DFT results

With r2SCAN-L, we obtain for TlInCd2F4Cl2 (I4mm, No. 107) (pressurized to 4 GPa) a volume of 19.7 Å³ per atom.
Calculations on CsYS2 (R-3m, No. 166) with vdW-DF3-opt2 yield a volume of 28.3 Å³ per atom.
With HISS, we obtain for VB (Pnma) a volume of 8.7 Å³ per atom. Experiment gives VB (Cmcm) a volume of 9.43 Å³/atom (diffraction).
With HSEsol, we obtain for Ta2Nb2AsSb3 (Pmm2, No. 25) a volume of 19.6 Å³ per atom.
Calculations on LaZnSi (I41md) with N12 yield a volume of 21.3 Å³ per atom.
With r2SCAN+D4, we obtain for CsSiH2 (C2) a volume of 27.1 Å³ per atom.
With optB88-vdW, we obtain for KCuC2 (P4_2/mmc, No. 131) a volume of 22.7 Å³ per atom. When it is measured, the volume is 22.92 Å³/atom (diffraction).
With optB88-vdW, we obtain for RbBr2 (I4/mmm, No. 139) a volume of 38.9 Å³ per atom.
Calculations on La2InGa3Al4 (Amm2, No. 38) with HSE yield a volume of 21.4 Å³ per atom.
Calculations on Cs2H2SSe (Pm, No. 6) with GGA-PBEsol yield a volume of 31.0 Å³ per atom.
With PET-OMat-S (machine-learned potential), we obtain for Ca2AgPtIn4 (Amm2) a volume of 24.1 Å³ per atom.
With PET-OMat-S (machine-learned potential), we obtain for MgYNi4 (F-43m, No. 216) a volume of 14.2 Å³ per atom.